Computed values

Calculations on Li3SiTe3 in C2/m with r²SCAN+rVV10 yield a calculated band gap of 1.78 eV.
With r2SCAN, we obtain for CsCl-type LaCd in Pm-3m a calculated band gap of 0.00 eV.
Calculations on SbSe2 in C2/m with HSE06 yield a calculated band gap of 1.19 eV.
With HSE06, we obtain for MgGeTa2Mo2O12 in Cmmm a calculated band gap of 1.50 eV.
Calculations on BaVO3Br in Pnma with r²SCAN0 yield a calculated band gap of 4.69 eV.
Calculations on AlVO4 (aluminium vanadate) in Cmcm with r²SCAN+rVV10 yield a calculated band gap of 3.54 eV.
Calculations on CsNO3 (cesium nitrate) in Pmmn with r²SCAN+rVV10 yield a calculated band gap of 3.70 eV.
With r2SCAN, we obtain for Ba3Nb4O13 in P4/mmm a calculated band gap of 0.99 eV.
Calculations on Mg3Al2N4 in C2/c with HSE06 yield a calculated band gap of 4.13 eV.
With HSE06, we obtain for CaThBr6 in Pmma a calculated band gap of 3.26 eV.
With DD-r²SCANH with spin-orbit coupling, we obtain for Sr4La5In5Ta2O24 in P-1 a calculated band gap of 5.52 eV.
With HSE06, we obtain for RbZn2GaSe3S in C2/c a calculated band gap of 2.59 eV.
With r2SCAN, we obtain for PrPa2O6 in P-3m1 (remark: 4f levels left out) a calculated band gap of 0.00 eV.
Calculations on Pb2AcBr2F5 in P63/mmc with r²SCAN+rVV10 yield a calculated band gap of 3.65 eV.
Calculations on InGaS3 in P31c with HSE06 yield a calculated band gap of 2.00 eV. When InGaS3 (P61) is measured, the band gap is 2.73 eV (imaging spectroscopic ellipsometry).
With r²SCAN+rVV10, we obtain for NaLuSc2In2Se6 in Cmcm a calculated band gap of 0.76 eV.
Calculations on MnAl2GeN4 in Pmn21 with HSE06 yield a calculated band gap of 3.69 eV.
With G0W0 with spin-orbit coupling, we obtain for ordered Rb0.5Li0.5BaHgSeSF in C2/m a calculated band gap of 2.40 eV.
With HSE06, we obtain for BaThS4 in P21 a calculated band gap of 1.75 eV.
With r2SCAN, we obtain for Ca2Cd2ZrSi3O12 in I41/acd a calculated band gap of 3.02 eV.
Calculations on Sm2MgSiO6 in P21/c with HSE06 (remark: 4f levels left out) yield a calculated band gap of 6.37 eV.
Calculations on ordered K0.25Na0.75GaTe2 in P21 with HSE06 yield a calculated band gap of 2.41 eV.
Calculations on MoSn15Ge31Si16N in P1 with HSE06 yield a calculated band gap of 0.00 eV.
With DD-RSH-CAM with spin-orbit coupling, we obtain for olivine-type Ca2SiSe4 a calculated band gap of 4.20 eV.